At the SCAN0 level, SiTe (space group Cmc2_1, #36) (uniaxial strain ε = +0.75% along [001]) shows a calculated lowest direct bandgap of 1.946 eV.

As measured, unstrained CuSrSF (P4/nmm) has a band gap of 3.1 eV. According to M08-SO, CuSrSF (space group P4/nmm, #129) (uniaxial strain ε = -1.2% along [001]) has a calculated lowest direct bandgap of 5.402 eV and a median optical excitation energy of 10.58 eV.

According to HSEsol, WCs2O3 (space group P-62c, #190) has a calculated lowest direct bandgap of 3.473 eV.

At the r2SCAN level, InAl5P3Sb3 (space group P3m1) (+1.6% biaxial strain in the (0001) plane) (remark: doubtful: the gap is so narrow that the bands may be crossed or inverted) shows a calculated lowest direct bandgap of 0.063 eV.

According to PBEsol, Cs3AsO4 (space group Imm2, #44) has a calculated lowest direct bandgap of 3.416 eV.

When Al0.5In0.5N (alloy, wurtzite, P63mc) is measured, the optical gap is 2.56 eV (film, sputtered on sapphire, degenerate n-type 10^20-10^21 cm-3, Burstein-Moss shifted). According to HSE06@PBE, AlInN2 (space group P3m1, #156) has a calculated lowest direct bandgap of 1.698 eV.

At the evGW0@PBEsol level, rhombohedral AlBiO3 (space group R3c, #161) ((10-10) plane strained biaxially by +2%) shows a calculated lowest direct bandgap of 4.037 eV.

At the r2SCAN level, Cd2MgSSe2 (space group P3m1, #156) shows a calculated lowest direct bandgap of 1.349 eV.

According to MS1, BaSeBr (space group Immm, #71) has a calculated lowest direct bandgap of 2.357 eV.

At the HSE06 level, GaLaN2 (space group P3_121, #152) (uniaxial strain ε = -1.2% along [0001]) shows a calculated lowest direct bandgap of 4.063 eV, a hole eff. mass (directional harmonic avg.) of 1.151 m0, a strain energy of 1.262 meV/atom and a uniaxial tensile stress (negative in compression) of -1.444 GPa.

At the HSE06 level, ZnHg2MgSe4 (space group R3m, #160) (in the MgHg2ZnS4 lattice) shows a calculated lowest direct bandgap of 1.338 eV.

According to MN12-SX, KLiTlAs (space group R3m) has a calculated lowest direct bandgap of 1.105 eV.

According to HSE06, Cd6BeS3Te4 (space group R3m) (at 2 GPa) has a calculated lowest direct bandgap of 0.993 eV.

At the PBE0-1/3+SOC level, Cd2Hg2STe3 (space group P3m1) (+0.5% biaxial strain in the (0001) plane) shows a calculated lowest direct bandgap of 1.075 eV, a strain energy of 0.395 meV/atom and a mean in-plane stress σ_∥ (positive = tensile) of 0.397 GPa.

According to LDA (VWN), CdGeO3 (space group R-3c, #167) has a calculated lowest direct bandgap of 1.107 eV.

At the B3LYP level, Al4GaAsSb4 (space group Imm2, #44) shows a calculated lowest direct bandgap of 1.660 eV.

In the lab, Ar (fcc, Fm-3m) at ambient pressure shows a band gap of 14.2 eV. At the sX-LDA level, fcc Ar (at a pressure of 1.5 GPa) shows a calculated lowest direct bandgap of 9.875 eV and a hole eff. mass (directional harmonic avg.) of 2.126 m0.

In experiments on CaSe (NaCl type, Fm-3m), the smallest direct gap is 4.9 eV (single crystal, 2 K, direct gap at X point). According to LDA+SOC, CaSe (space group Pm-3m, #221) has a calculated lowest direct bandgap of 0.612 eV.

Experimentally, BN (hexagonal (layered), P63/mmc) has a smallest direct gap of 6.42 eV (film, 300 K, photocurrent excitation spectroscopy). At the DD-r2SCANH level, BN (space group Fmm2) shows a calculated lowest direct bandgap of 7.237 eV.

According to DD-RSH-CAM, Al4As3Sb (space group P-4m2, #115) has a calculated lowest direct bandgap of 1.672 eV.

In experiments on YN (Fm-3m), the smallest direct gap is 1.45 eV (powder, optical absorption edge). According to BEEF-vdW, rock salt YN (space group Fm-3m, #225) has a calculated lowest direct bandgap of 0.700 eV.

According to HSE06, Hg3SeTe2 (space group C2, #5) has a calculated lowest direct bandgap of 0.948 eV.

At the PBEsol level, Ag3PSe4 (space group Pmn21) (+3% biaxial strain in the (001) plane) shows a calculated lowest direct bandgap of 0.411 eV.

At the HSE06 level, In3AlAs2Sb2 (space group P-4m2) shows a calculated lowest direct bandgap of 0.549 eV.